Computed values

Crystal, Symmetry, Case, Theory, Remark, Highest phonon wavenumber at q = 0 (without LO–TO splitting) [cm⁻¹], experimental value
CuPt-ordered InP0.5As0.5, -, "(0001) biaxial strain, ε = +3%", GFN1-xTB (tight binding), without LO-TO splitting, 316, -
ScZnAlC2, P-4m2, at 12 GPa, MACE-MPA-0 (machine-learned potential), without LO-TO splitting, 610, -
HfSnO4, #216, -, DFT-LDA, without LO-TO splitting, 976, -
K4GeCS6, #189, -, PET-MAD-S 1.6 (machine-learned potential), without LO-TO splitting, 903, -
HfLa2N2S2, #187, -, PET-MAD-S 1.6 (machine-learned potential), without LO-TO splitting, 508, -
alpha-VAg3O4, -, "(001) biaxial strain, ε = -1.5%", DFT (PBEsol), without LO-TO splitting, 798, "unstrained VAg3O4 (C2/c): highest zone-centre phonon = 822 cm⁻¹ (powder, 295 K, Raman spectroscopy)"
ordered Zr0.2Hf0.8N, #139, -, PET-OMat-S (machine-learned potential), without LO-TO splitting, 515, -
GaAlN2, P3m1, -, DFT-LDA, without LO-TO splitting, 716, -
AgSbO2, #99, -, SevenNet-l3i5+D3(BJ) (machine-learned potential), without LO-TO splitting, 531, -
2H-Si, -, -, DFT-LDA, without LO-TO splitting, 515, "highest zone-centre phonon = 516 cm⁻¹ (4-layer polytype, powder, Raman at room temperature)"
RePtSb, F-43m, on the lattice of MnPtSb, DFT-LDA, doubtful; without LO-TO splitting, 170, -
NiCo8Ti2Ta, #25, -, MACE-MPA-0 (machine-learned potential), without LO-TO splitting, 280, -
SnCdTe2, C2/m, on the lattice of SnGeTe2, MACE-MPA-0 (machine-learned potential), without LO-TO splitting, 115, -
Cr3WO8, #65, -, MACE-MPA-0 (machine-learned potential), without LO-TO splitting, 779, -
ordered CdS0.5Se0.5, #156, "(11-20) biaxial strain, ε = +1.5%", Stillinger-Weber (force field), without LO-TO splitting, 358, -
FeCo2Pt4, R-3m, -, PET-OMat-S (machine-learned potential), without LO-TO splitting, 245, -